Calculations on Li$_{3}$VS$_{4}$ in I-42m, #121 with r2SCAN yield a magnetic moment of 0.0 μB per atom.
With HSE06, we obtain for γ′-GaSe in R-3m, #166 a calculated band gap of 1.7 eV. As measured, GaSe (2H) has a band gap of 2.1 eV (indirect).
Calculations on UO$_{3}$ in Pm-3m, #221 with r2SCAN yield a magnetic moment of 0.0 μB per atom.
Calculations on (NO)(ClF$_{4}$) in I4cm, #108 with the Bethe-Salpeter equation (on r2SCAN's bands) yield a total oscillator strength of the first bright exciton of 0.94 per nm³, a splitting between the lowest singlet and triplet excitons of 294.0 meV, a best-polarised oscillator strength of the first bright exciton of 1.4 per nm³, a binding energy of the lowest singlet exciton by the Bethe-Salpeter equation of 1.454 eV and a height of the first bright exciton above the lowest singlet of 0.000 meV.
Calculations on Cs$_{2}$Hg$_{3}$I$_{8}$ in Cm, #8 with r2SCAN+rVV10 yield a volume of 44 Å³ per atom. When it is measured, the volume is 45.23 Å³/atom (294 K, diffraction).
With r2SCAN, we obtain for KMnTe$_{2}$ in I-4m2, #119 a volume of 34 Å³ per atom.
Calculations on CuSi$_{4}$P$_{3}$ in Pmm2, #25 with r2SCAN yield a volume of 18 Å³ per atom.
With r2SCAN with spin-orbit coupling, we obtain for Bi$_{2}$SnSe$_{4}$ in R3m, #160 a valley splitting of the valence edge in r2SCAN of 25 meV.
With r2SCAN, we obtain for shandite-type Pd$_{3}$Pb$_{2}$Se$_{2}$ a magnetic moment of 0.0 μB per atom.
Calculations on Li$_{2}$GeTe$_{2}$ in Pmn2$_{1}$, #31 with r2SCAN, of the electrons alone, at long wavelengths yield a birefringence of 1.329 and a refractive index of 3.950.
With RPBE, we obtain for YCu2In in P63/mmc (compare: mixture) a volume in RPBE of 19.69 Å³ per atom and a formation energy in RPBE of -0.316 eV per atom. In experiments on YCu2In (Fm-3m), the volume is 17.98 Å³/atom (diffraction).
With evGW0 from r2SCAN, we obtain for NaCaSb in Pnma a least direct gap by evGW0 of 2.39 eV.
Calculations on Na2ZrCl6 in P21/c with r2SCAN yield a volume of 26 Å³ per atom.
With HSE06+D3, we obtain for Y$_{2}$Br$_{2}$Cl in C2/m, #12 a calculated least direct gap of 1.33 eV, a density of 4.65 g/cm³ and an energy above competing phases of -5 meV/atom.
With r2SCAN+rVV10, we obtain for Ba$_{2}$SrCl$_{6}$ in P-62m, #189 a magnetic moment of 0.0 μB per atom.
Calculations on Pb$_{3}$LaO$_{4}$Cl in I4mm, #107 with r2SCAN+rVV10 yield a lowest optical vibration at Γ of 33 cm⁻¹, a highest vibration at Γ, with the longitudinal shift of 521 cm⁻¹ and a least principal static permittivity of 8.93.
Calculations on Cu2Al in P-62m with r2SCAN yield a formation energy of -0.2 eV per atom. In experiments on Cu2Al (phase not stated), the formation enthalpy is -16.5 kcal/mol (298 K).
Calculations on Li$_{2}$Al$_{2}$Si in I4$_{1}$/amd, #141 with r2SCAN yield a magnetic moment of 0.0 μB per atom.
Calculations on TlTaF$_{6}$ in R-3, #148 with r2SCAN yield a volume of 16 Å³ per atom.
With r2SCAN, we obtain for NbPt in Pmma a root-mean-square Fermi velocity of 4.93 10⁵ m/s.
With r2SCAN, we obtain for KCu$_{4}$P$_{2}$ in R-3m, #166 a magnetic moment of 0.0 μB per atom.
Calculations on TiCoIrBe in F-43m, #216 with PBEsol yield a phonon-limited resistivity at 300 K of 13 μΩ cm.
With r2SCAN, we obtain for PaPtCd in P-62m, #189 a magnetic moment of 0.0 μB per atom.
With r2SCAN+rVV10, from the optical spectrum, we obtain for YGaO in P4/nmm, #129 a plasma energy of the free electrons of 6.61 eV.
Calculations on rhombohedral neodymium aluminium borate with r2SCAN yield an electronic permittivity by r2SCAN of 3.13.
Calculations on Rb$_{2}$MgSiO$_{4}$ in I-4, #82 with LDA yield a density of 3.98 g/cm³.
With HSE06, we obtain for NaTiO(PO$_{4}$) in Cc, #9 a calculated least direct gap of 4.91 eV.
With r2SCAN+rVV10, we obtain for Cs$_{3}$AlP$_{2}$ in Ibam, #72 a volume of 35 Å³ per atom. In experiments on Cs3AlP2 (P21/c), the volume is 37.80 Å³/atom (diffraction).
With r2SCAN+rVV10, we obtain for LiCa$_{3}$N in P6$_{3}$/mmc, #194 a calculated band gap of 0.0 eV.
With r2SCAN, we obtain for InGeP in R3m, #160 a magnetic moment of 0.0 μB per atom.
With rev-vdW-DF2, we obtain for K2MgPdF6 in I4/mmm (no spin) a volume of 15 Å³ per atom.
With r2SCAN+rVV10, we obtain for BaGa$_{2}$Po$_{4}$ in I422, #97 a density of 7.12 g/cm³, an energy above competing phases of 6 meV/atom and a cohesive energy of 3.28 eV/atom.